DFT results

When Zn2SeTe (P3m1) (+3% uniaxial strain along [0001]) is calculated with Stillinger-Weber (force field), the volume is 26 Å³ per atom.
When monoclinic MnVTa2 (P2/m) is calculated with vdW-DF-cx, the volume is 15 Å³ per atom.
We ran DFT (PBE) on cubic Fe7Tm4Ge6 (Im-3m) and found that its volume is 16 Å³ per atom.
As measured, CsPb2Cl5 (I4/mcm) at ambient pressure has a volume of 30.19 Å³/atom (223 K, diffraction). We ran DFT (PBEsol) on tetragonal CsPb2Cl5 (I4/mcm) (at 1 GPa) and found that its volume is 28 Å³ per atom.
When orthorhombic SnGeSi (Imm2) (+1.6% equibiaxial strain in (100)) is calculated with DFT (PBE), the volume is 27 Å³ per atom.
We ran GFN1-xTB (tight binding) on monoclinic Ga3AlO6 (Cm) and found that its volume is 11 Å³ per atom.
We ran PBE+D3(BJ) on monoclinic Bi2Sb2STe5 (C2/m) and found that its volume is 31 Å³ per atom.
We ran GFN1-xTB (tight binding) on orthorhombic SnSi11 (C222) and found that its volume is 17 Å³ per atom.